First-principles data

r²SCAN gives a thin (110)-oriented layer of ZrPd2In (ca. 7 Å thick, outermost indium exchanged for aluminum) a work function of 4.22 eV.

PBEsol predicts that the (001) face of tetragonal NbVB (I4/mmm) (6.5 Å slab) has a work function of 3.67 eV.

r2SCAN+D3(BJ) predicts that a 2D form of 1T-PdSe2 (4 layers thick) has a work function of 5.31 eV. As measured, PdSe2 (puckered pentagonal layered, Pbca) has a work function of 4.88 eV (film, 20 layers, Kelvin probe force microscopy).

r²SCAN gives the (110) surface of HfZr2Cu (P4/mmm) (8.9 Å film) a work function of 3.88 eV.

N12 gives the (100) face of tetragonal Ti2RuSi2 (P4/mbm) (9.2 Å slab) a work function of 4.01 eV.

HSE06 gives a thin (111)-oriented layer of Ir6Al2B (thickness ≈ 9 Å, indices referred to the ordered cell) a work function of 5.32 eV.

BEEF-vdW gives the (11-20) face of rhombohedral Hf2Ta2C3 (R3m) (6.4 Å slab) a work function of 3.71 eV.

HSE06 predicts that the (100) surface of Ca2GeP2 (Cmc21) (5.7 Å film) (remark: doubtful) has a work function of 3.32 eV.

HSE06 predicts that the (10-10) face of hexagonal ZrPd2Sb (P63/mmc) (11.5 Å slab) has a work function of 3.79 eV.

r²SCAN gives the (110) surface of HfTiMnRh (P4mm) (8.7 Å film) (remark: doubtful) a work function of 4.15 eV.

PBEsol gives the (100) face of tetragonal Pt2CuIn (I4/mmm) (4.0 Å slab) a work function of 4.90 eV.

vdW-DF-C09 predicts that the (100) face of monoclinic Y4CoAg (C2/c) (12.2 Å slab) has a work function of 2.06 eV.

r²SCAN predicts that the (100) face of tetragonal BaPt4Al4 (I4/m) (8.7 Å slab) has a work function of 4.29 eV.

r²SCAN gives the (10-10) face of trigonal AuCu3Sn4 (P-3m1) (3.6 Å slab) a work function of 4.48 eV.

HSE06 predicts that the (100) face of orthorhombic YGe (Pnma) (3.9 Å slab) has a work function of 2.66 eV.

LDA predicts that the (10-11) face of cubic V (Im-3m) (10.2 Å slab) has a work function of 5.17 eV. Experimentally, V (Im-3m) has a work function of 4.12 eV (thermionic).